BiSn₂Au₆(001) surface (space group C2/c), 14.0 Å thick film / hybrid DFT (HSE06) / calculated band-gap energy 0.00 eV
CuCsSe (space group Cmcm) / hybrid DFT (HSE06) / calculated band-gap energy 2.77 eV
Y3Au2Zn (space group P4/mmm), (110) surface, 5.0 Å film / MGGAC / calculated band-gap energy 0.00 eV
Mg₂SrSb₂O₈ (space group P3̄) / optB88-vdW / calculated band-gap energy 2.49 eV
Ca2V3O8 (space group C2/m) / PBEsol+DMFT / calculated band-gap energy 0.49 eV
AlZnY₂(110) surface (space group Fm3̄m), 12.6 Å thick film / hybrid DFT (HSE06) / calculated band-gap energy 0.00 eV
Mg₂SeTe (space group R3m) / DFT (r2SCAN) / calculated band-gap energy 2.38 eV
Ba2LaAu (space group P4mm), (110) surface, 13.8 Å film / hybrid DFT (HSE06) / calculated band-gap energy 0.00 eV
AlTi₂(101̄0) surface (space group P6₃/mmc), 11.7 Å thick film / DFT (r2SCAN) / calculated band-gap energy 0.00 eV
TaIrNiZn (space group I-4m2), (100) surface, 7.8 Å film / hybrid DFT (HSE06) / calculated band-gap energy 0.00 eV
Pd₂MgCa₂ (space group Immm) / DFT-LDA / calculated band-gap energy 0.00 eV
CuCo₆(001) surface (space group C2/m), 14.7 Å thick film / DFT (PBEsol) / calculated band-gap energy 0.00 eV
GaZn₄Ca₅(101) surface (space group P4/mmm), 3.5 Å thick film / DFT (PBEsol) / calculated band-gap energy 0.00 eV
LaOBr(101) surface (space group P4/nmm), 14.3 Å thick film / HSEsol / calculated band-gap energy 4.10 eV [expt.: bulk LaOBr (P4/nmm): band gap 5.35 eV (powder, diffuse reflectance)]
Cd₅SSe₄(100) surface (space group Immm), 5.9 Å thick film / DFT (r2SCAN) / calculated band-gap energy 0.00 eV
SnMgSi₂O₆(001) surface (space group C2/c), 10.3 Å thick film / MS-B86bl / calculated band-gap energy 3.05 eV
Rb2AgAuH6 (space group I4/mmm), (100) surface, 11.7 Å film / DFT (r2SCAN) / calculated band-gap energy 2.62 eV
Pb₆S₅Te(110) surface (space group P2/m), 11.0 Å thick film / hybrid DFT (HSE06) / calculated band-gap energy 1.34 eV
Li₃K₂Br₅(010) surface (space group C2/m), 8.4 Å thick film / DFT (PBEsol) / calculated band-gap energy 4.25 eV
GdNi4As2 (space group P42/mnm), (100) surface, 10.8 Å film / hybrid DFT (HSE06) / calculated band-gap energy 0.00 eV
PdIr₂Si₂(100) surface (space group P4/mbm), 7.0 Å thick film / DFT (r2SCAN) / calculated band-gap energy 0.00 eV
AlBiO₃(001) surface (space group Pcca), 14.7 Å thick film / SOGGA / calculated band-gap energy 1.88 eV
Al₅Ni₃Pt₂(110) surface (space group P4/mmm), 8.3 Å thick film / optPBE-vdW / calculated band-gap energy 0.00 eV
Mn₅Ge, (100)-oriented film, ~7 Å thick, outermost Mn replaced by Cu / HSE12s / calculated band-gap energy 0.00 eV
powellite (MoCaO₄), (001) surface plane, 5.7 Å thick film / DFT (r2SCAN) / calculated band-gap energy 4.04 eV [expt.: bulk MoCaO4 (tetragonal scheelite, I41/a): band gap 4.5 eV (single crystal, optical absorption)]
Sc₅YC₂ (space group C2/m) / DFT-LDA / calculated band-gap energy 0.00 eV
Ag₂Au₆Ge (space group Cmmm) / HISS / calculated band-gap energy 0.00 eV
AuCuRb₂Cl₆(100) surface (space group I4/mmm), 14.0 Å thick film / hybrid DFT (HSE06) / calculated band-gap energy 1.58 eV
tetragonal InAgSe₂(110) surface, 4.3 Å thick film / hybrid DFT (HSE06) / calculated band-gap energy 2.82 eV [expt.: bulk InAgSe2 (I-42d): band gap 1.2 eV]
Nb₃Ti₂N₅(110) surface (space group I4/mmm), 6.5 Å thick film / BEEF-vdW / calculated band-gap energy 0.00 eV
ZnAgAu₂(112̄0) surface (space group R3̄m), 7.2 Å thick film / DFT (PBEsol) / calculated band-gap energy 0.00 eV
MoWSiGe₃(010) surface (space group Cm), 9.8 Å thick film / DFT (r2SCAN) / calculated band-gap energy 0.00 eV